DFT results

W₃GaC₂ (space group No. 194), biaxial ε_∥ = -2.4%, (0001) plane by PBEsol => volume 11.9 Å³ per atom
BaNbSbO₆ (space group No. 149) by r2SCAN => volume 15.8 Å³ per atom
zinc cyanamide (space group No. 194) by PET-MAD-S 1.6 (machine-learned potential) => volume 10.6 Å³ per atom; vs experiment: ZnCN2 (I-42d): volume 13.16 Å³/atom (293 K, diffraction)
Ti3Ag3Au (space group Cmmm), -1.6% biaxial strain in the (010) plane by r2SCAN => volume 16.7 Å³ per atom
Co₂Ni₃Si₁₀ (space group No. 71), biaxial ε_∥ = +2.4%, (001) plane by GFN1-xTB (tight binding) => volume 14.6 Å³ per atom
MgCu₄P₂ (space group No. 166) by PBEsol => volume 13.4 Å³ per atom
Zr₂VN₃ (space group No. 71) by PBEsol => volume 10.9 Å³ per atom
Ba₂MgSeO₆ (space group No. 225) by r2SCAN => volume 12.6 Å³ per atom
phosphorus pentaiodide (space group No. 129), under 8 GPa pressure by BEEF-vdW => volume 31.8 Å³ per atom
TaTiCo4Al2 (space group P4/mmm) by SevenNet-l3i5 (machine-learned potential) => volume 12.8 Å³ per atom
W2HfS5Te (space group Cm) by rev-vdW-DF2 => volume 20.7 Å³ per atom
C6H10Br2N2Pt (space group P21/c) by PET-MAD-S 1.6+D3(BJ) (machine-learned potential) => volume 11.6 Å³ per atom; vs experiment: volume 12.18 Å³/atom (190 K, diffraction)